Calculated properties

Ti5Cu2O12 (space group P21/c)
functional: r2SCAN+U+rVV10
incompressibility: 205 GPa

Ni3InN (space group Pm-3m)
functional: r2SCAN+rVV10
incompressibility: 210 GPa

Pd6SrNaSi (space group F-43m)
functional: r²SCAN
incompressibility: 107 GPa

ZrMg22Li3Ge13 (space group R3)
functional: r²SCAN
incompressibility: 54 GPa

TiMg2O4 (space group P2/c)
functional: r²SCAN
incompressibility: 159 GPa
observed: TiMg2O4 (alloy, Fd-3m): bulk modulus 175 GPa (synchrotron XRD in diamond-anvil cell to 14.9 GPa)

SrNi2AlSi (space group P4/nmm)
functional: r²SCAN
incompressibility: 36 GPa

InCdSbTe (space group Pmn21)
functional: r2SCAN+rVV10
incompressibility: 44 GPa

Ti2PtO6 (space group P42/mnm)
functional: r2SCAN+U
incompressibility: 244 GPa